According to HSE06 hybrid DFT, indium oxyfluoride (#31) has a calculated band gap Eg of 2.97 eV.
At the r2SCAN meta-GGA level, Rh3Zr5H (#193) shows a net magnetization of 0.00 Bohr magnetons per atom.
According to HSE06 hybrid DFT, Lu2Ba3O5Te (#123) has a calculated minimum direct energy gap of 3.00 eV.
At the DFT (PBEsol) level, Cu2MgCaGe2 (#129) shows a net magnetization of 0.00 Bohr magnetons per atom.
According to r²SCAN+rVV10, Ba4N2IBr (#166) has a net magnetization of 0.00 Bohr magnetons per atom.
According to r²SCAN+rVV10, normal spinel magnesium indium sulfide has a V/N of 22.3 Å^3/atom. When it is measured, the volume is 21.80 Å³/atom (diffraction).
According to r2SCAN meta-GGA, YTlNa2O4 (#10) has a net magnetization of 0.00 Bohr magnetons per atom.
According to r2SCAN meta-GGA, V4CdHgO12 (#2) has a V/N of 12.0 Å^3/atom.
According to HSE06 hybrid DFT, MgMn2Bi2 (P-3m1) has a calculated minimum direct energy gap of 0.60 eV.
According to r²SCAN, from the optical spectrum, Cu3K2S3 (#193) has an intraband plasma frequency of 2.97 eV.
According to DD-r²SCANH with spin-orbit coupling, HfK2Se3 (#12) has a calculated band gap Eg of 3.25 eV.
According to r²SCAN, for the best-conducting or the mean polarisation, GaZnLi (#194) has a lowest plasmon energy ħω_p (highest-conductivity or averaged polarization) of 12.82 eV.
At the r²SCAN+D4 level, NbHgO3 (#162) shows a V/N of 18.1 Å^3/atom.
According to r2SCAN meta-GGA, Rh2CaB2 (#70) has a net magnetization of 0.00 Bohr magnetons per atom.
At the optB86b-vdW level, Ta3KTe6 (#148) shows a V/N of 32.1 Å^3/atom.
At the r2SCAN meta-GGA level, SnCaLi2Se4 (#121) shows an ε∞ of 5.63, a lowest optical phonon frequency ω_opt(Γ) of 79 cm^-1 and a frequency of the highest optical mode at the Γ point (LO–TO splitting included) of 397 cm^-1.
According to HSE06 hybrid DFT, cubic pyrochlore yttrium pyrogermanate has a formation energy from the elements of -2.71 eV atom⁻¹.
According to r²SCAN+rVV10, Hg2SnCl6 (R-3) has a ρ of 5.09 g/cm3, an energy relative to competing phases of 18 meV atom⁻¹ and an atomisation energy per atom of 2.39 eV atom⁻¹.
At the HSE06 hybrid DFT level, LiTaOCl4 (C2/m) shows a calculated minimum direct energy gap of 3.87 eV.
At the HSE06 hybrid DFT level, ZnBeSe2 (I-42d) shows a formation energy from the elements of -0.89 eV atom⁻¹.
At the r2SCAN meta-GGA level, Zn4MgTm (#216) shows a formation energy from the elements of -0.27 eV atom⁻¹.
According to PBEsol, harmonic, PaAu2Al2 (I4/mmm) (element: Au) has a 1D u_rms (Au, 298 K, PBEsol) of 0.094 Å.
At the HSE06+D3 level, ZrSeS2 (Pm) shows a net magnetization of 0.00 Bohr magnetons per atom.
At the r2SCAN meta-GGA level, NaBaSi2O6 (P4/mmm) shows a net magnetization of 0.00 Bohr magnetons per atom.
At the DFT (PBE) level, Li3Pd2Tl (P4/mmm) shows a V/N of 15.6 Å^3/atom.
At the r2SCAN meta-GGA level, AuCuMn3 (#107) shows a ρ of 9.62 g/cm3, an atomisation energy per atom of 3.60 eV atom⁻¹ and a density of states at the Fermi level of 0.33 per eV per atom.
According to phonons alone in r²SCAN, at 300 K, MAX-phase InZr2N has an electron λ_mfp (300 K, r2SCAN) of 6.6 nm.
At the r2SCAN meta-GGA level, Mg2SnGeP4 (I-4) (remark: without LO-TO splitting) shows a highest phonon wavenumber at q = 0 (without LO–TO splitting) of 381 cm^-1.
At the r2SCAN meta-GGA level, Pr3Sc2Ga3O12 (Ia-3d) (remark: without LO-TO splitting) shows a highest phonon wavenumber at q = 0 (without LO–TO splitting) of 710 cm^-1.
At the r2SCAN meta-GGA level, HgAgMn2 (#225) shows a ρ of 10.02 g/cm3, an atomisation energy per atom of 2.41 eV atom⁻¹ and a density of states at the Fermi level of 0.51 per eV per atom.
At the r²SCAN+rVV10 level, NiK2P (#187) shows a net magnetization of 0.00 Bohr magnetons per atom.
At the r2SCAN meta-GGA level, Cd2Na (#191) shows a net magnetization of 0.00 Bohr magnetons per atom.